First-principles data

compound  symmetry  case  theory  remark  result  measured
SnGePb6  P-42m  at 6 GPa  r²SCAN  -  DOS within ~0.2 eV of E$_{F}$ 0.151 states/eV per atom  -
MgPbGe2N4  Cm  at 2.5 GPa  GGA-PBE  -  calculated min. direct gap 1.399 eV  -
HfZr$_{3}$Si$_{4}$  No. 6  -  GGA-PBE  -  DOS within ~0.2 eV of E$_{F}$ 0.262 states/eV per atom  -
lithium hydride  No. 225  [111] axis strained uniaxially by +0.8%  GGA-PBEsol  -  average volume per atom 7.9 Å³ per atom  unstrained LiH (Fm-3m): volume 8.16 Å³/atom (diffraction)
CuNi$_{2}$O$_{3}$  No. 12  [001] axis strained uniaxially by -0.8%  SevenNet-l3i5 (machine-learned potential)  -  E$_{strain}$ 0.360 meV atom⁻¹; σ (uniaxial, tension positive) -1.458 GPa  -
Zr3TiSe8  Pmm2  -  r²SCAN  -  density 4.785 g/cm3; average distance from each atom to its closest neighbor 2.569 Å; a 3.755 Å; unit-cell parameter b 10.57 Å; unit-cell edge length c 8.332 Å; average distance from the Se site to its first coordination shell 2.893 Å  -
niobium digermanide  No. 70  in the unit cell of NbSi$_{2}$  AM05  -  calculated bandgap energy 0.00 eV  unstrained NbGe2 (CrSi2 type, P6222): band gap 0 eV (metallic, no gap)
Ge$_{3}$SiO$_{8}$  No. 5  ε$_{biax}$ = +2% in the (001) plane  LDA  -  m$_{h}$* (harmonic average over directions) 2.525 mₑ; E$_{strain}$ 0.779 meV atom⁻¹; ⟨σ$_{∥}$⟩ (tension positive) 0.763 GPa  -
Na$_{4}$AgCl$_{5}$  No. 71  -  GGA-PBE  doubtful  m$_{h}$* (harmonic average over directions) 1.562 mₑ  -
zirconium(IV) telluride  No. 205  -  r²SCAN  -  average volume per atom 30.6 Å³ per atom  -
Cd$_{2}$HgTe$_{3}$  No. 21  ε$_{biax}$ = +1% in the (001) plane  Stillinger-Weber (force field)  -  average volume per atom 34.2 Å³ per atom  -
niobium(IV) telluride  -  2D form  GGA-PBE  -  vacuum work function 5.03 eV  -
HgSiCS  P3m1  -  MACE-MPA-0 (machine-learned potential)  doubtful: it relaxed to a cell whose proportions differ from the given one's by over 8%  average volume per atom 16.5 Å³ per atom  -
L10 NiFe  -  -  EAM (force field)  -  energy relative to the R-3m ordering -167.2 meV atom⁻¹  -
Ni$_{8}$Ge$_{3}$Si$_{5}$  No. 6  -  r²SCAN  -  average volume per atom 12.4 Å³ per atom  -
TaNbCo$_{4}$  No. 187  -  PET-OMat-S (machine-learned potential)  -  bulk modulus B 208 GPa  -